| Formula | Space group | Case | Functional | Remark | Result | measured |
|---|---|---|---|---|---|---|
| CaZnO2 | R-3m | at 12 GPa | HSEsol | - | calculated minimum direct energy gap 5.348 eV | - |
| MoSeO4 | P2/m, #10 | at 7.5 GPa | DFT (LDA) | - | net magnetization 0.00 μ_B/atom | - |
| Y2ScAlN4 | R-3m, #166 | - | PET-OMat-S (machine-learned potential) | - | average volume per atom 12.3 Å³ per atom | - |
| WPtS4 | P-6m2, #187 | - | PET-MAD-S 1.6 (machine-learned potential) | doubtful: it includes the strain energy of another functional's geometry | enthalpy of formation -0.36 eV atom⁻¹ | - |
| InGaPSb | R3m, #160 | - | DFT (LDA) | - | DOS near EF (about ±0.2 eV) 0.165 states/eV per atom; average electron speed at the Fermi level 3.701 10⁵ m/s | - |
| In3GaAs3Sb | Pm, #6 | - | PET-OMAD-S (machine-learned potential) | without LO-TO splitting | highest Γ-point phonon frequency 219 cm-1 | - |
| HfSSe | P3m1, #156 | -3.6% biaxial strain in the (0001) plane | r2SCAN+rVV10 | - | calculated minimum direct energy gap 1.369 eV | - |
| Mn2Sb2Te5 | P-3m1, #164 | spins alternating (10-11) planes | DFT (LDA) | doubtful: it includes the strain energy of another functional's geometry | ΔE vs. FM start -59.68 meV per Mn atom | - |
| Nb3S4Se2 | - | sheet | DFT (LDA) | doubtful | vacuum work function 6.06 eV | - |
| Si2GeO6 | C222 | - | PET-OMAD-S (machine-learned potential) | - | average volume per atom 14.7 Å³ per atom | - |
| Pb2STe | P3m1, #156 | - | PBE0 | - | calculated electronic band gap 0.94 eV | - |
| YIn2GaO6 | R3, #146 | - | MACE-MPA-0+D3(BJ) (machine-learned potential) | - | isotropic shear modulus μ (Hill approximation) 60.57 GPa; modulus of elasticity (Hill average) 160.7 GPa; elastic stiffness c11 267.2 GPa; elastic stiffness c12 142.8 GPa; elastic stiffness c13 97.40 GPa; elastic stiffness c33 204.4 GPa | - |
| 6H-CdI2 | P-3m1, #164 | - | SevenNet-l3i5+D3(BJ) (machine-learned potential) | - | average volume per atom 35.6 Å³ per atom | CdI2 (P3m1): volume 35.47 Å³/atom (diffraction) |
| LuDyFe4 | F-43m, #216 | -2.4% biaxial strain in the (001) plane | MACE-MPA-0 (machine-learned potential) | - | average volume per atom 15.4 Å³ per atom | - |
| AlInN2 | P3m1, #156 | - | PET-OMAD-S (machine-learned potential) | - | average volume per atom 12.9 Å³ per atom | - |
| tetragonal Sr2MgMoO6 | - | - | DFT-PBE | - | average volume per atom 12.6 Å³ per atom | Sr2MgMoO6 (P-1): volume 12.27 Å³/atom (diffraction) |
| Zr2Br5Cl3 | P1 | -1.2% biaxial strain in the (010) plane | PET-OMat-S+D3(BJ) (machine-learned potential) | - | average volume per atom 30.3 Å³ per atom | - |
| In5P3Sb2 | Cm, #8 | +2.4% biaxial strain in the (001) plane | DFT-PBE | - | calculated electronic band gap 0.00 eV | - |
| Mg4SSeTe2 | R3m | - | MACE-MPA-0 (machine-learned potential) | - | average volume per atom 29.7 Å³ per atom | - |
| MnFe3Ge8 | C222, #21 | -2% uniaxial strain along [010] | PET-OMat-S (machine-learned potential) | - | strain energy 3.883 meV/atom; uniaxial stress (tension positive) -4.304 GPa | - |
| delta3-MoN | - | +2% uniaxial strain along [0001] | DFT-PBE | - | mean strain normal to the load axis -0.579 % | - |
| Ge2TeSe | Pmc2_1, #26 | - | rev-vdW-DF2 | - | calculated electronic band gap 0.50 eV | - |
| Li3Co2VO6 | C2/m, #12 | - | SevenNet-l3i5 (machine-learned potential) | - | bulk modulus B 110 GPa | - |
| CoNiO2 | R-3m, #166 | - | DFT-PBEsol | - | DOS near EF (about ±0.2 eV) 0.611 states/eV per atom; average electron speed at the Fermi level 1.447 10⁵ m/s; spin polarization P close to the Fermi level -98.59 %; maximum local spin moment 2.286 μB | - |
| CsPbClI2 | Pmmm, #47 | - | PET-OMAD-S (machine-learned potential) | - | average volume per atom 42.1 Å³ per atom | - |
| LaFeO3 | Pm-3m, #221 | - | optB86b-vdW | - | DOS near EF (about ±0.2 eV) 0.528 states/eV per atom; spin polarization P close to the Fermi level -67.35 %; maximum local spin moment 2.271 μB | LaFeO3 (Pnma): ordered moment 4.6 μB (for Fe) |
| VPdGe | P4/nmm, #129 | - | r2SCAN+rVV10 | - | DOS near EF (about ±0.2 eV) 0.906 states/eV per atom | - |
| LaCoGa4 | Pmma, #51 | - | DFT-PBE | - | net magnetization 0.00 μ_B/atom | - |
| LuRu3C | Pm-3m, #221 | +2.4% biaxial strain in the (110) plane | r2SCAN+SOC | - | DOS near EF (about ±0.2 eV) 0.644 states/eV per atom | - |
| Nb3AsP2 | Fdd2, #43 | - | LAK | doubtful: it includes the strain energy of another functional's geometry | ΔE vs. C2 order 4.508 meV/atom | - |
| Fe3Co2Mn | P-3m1 | +1.5% biaxial strain in the (0001) plane | PET-OMat-S (machine-learned potential) | - | strain energy 5.882 meV/atom; mean biaxial stress (tension positive) 5.332 GPa | - |
| Al2PAs | R3m, #160 | - | PET-MAD-S 1.6 (machine-learned potential) | - | elastic stiffness c44 38.01 GPa | - |